| formula | space group | system | experiment | functional | result |
|---|---|---|---|---|---|
| V3B4 (vanadium boride) | Immm | -3% uniaxial deformation along [001] | unstrained V3B4 (Immm): volume = 8.52 Å³/atom (diffraction) | MACE-MPA-0 (machine-learned potential) | volume 8.5 Å³ per atom |
| CaLa3Pt2Si2 (calcium lanthanum platinum silicide) | P-1 | - | - | r2SCAN meta-GGA | density 7.324 g/cm³; mean distance to the nearest neighbour 2.794 Å; lattice constant a 7.323 Å; lattice constant b 7.338 Å; lattice constant c 8.633 Å |
| intermetallic Mn2FeGa3 | P4/mmm | - | - | MS-PBEl | net magnetic moment 0.41 μB per atom |
| PtAgF6 (platinum silver fluoride) | R-3 | - | - | r2SCAN meta-GGA | density of states within about 0.2 eV of the Fermi level 1.015 states/eV per atom |
| Sr2RuPdZn | Imm2 | - | - | SOGGA11 | volume 25.2 Å³ per atom |
| Ti3Ru2Al | P4/mmm | - | - | r2SCAN meta-GGA | volume 14.9 Å³ per atom |
| PdPbF6 | R-3m | - | - | HSE06 hybrid DFT | volume 13.7 Å³ per atom |
| CdZnTe2 | P-4m2 | - | - | HSE06 hybrid DFT | volume 32.0 Å³ per atom |